Calculated properties

## Ag₂CdGeSe₂Te₂ (#5)
GGA-PBEsol results
cell volume per atom: 28.3 Å³ per atom

## chalcopyrite CuAlS2 (I-42d)
HSE results
cell volume per atom: 18.7 Å³ per atom
experimental value: volume = 18.38 Å³/atom (diffraction)